Simulation summary

Crystal, Symmetry, System, Theory, Cell volume per atom [Å3/atom], measured
Al, "Cmcm, no. 63", -, DFT-PBEsol, 17, Al (Fm-3m): volume 16.41 Å³/atom (diffraction)
WMoSi2C4, "P3m1, no. 156", -1% uniaxial strain parallel to [0001], DFT-PBEsol, 11, -
AgGaTe2, "I-42d, no. 122", -, PET-OMAD-S (machine-learned potential), 30, volume 29.51 Å³/atom (diffraction)
CoPt3Al4, "R3, no. 146", under an applied pressure of 6 GPa, EAM (force field), 14, -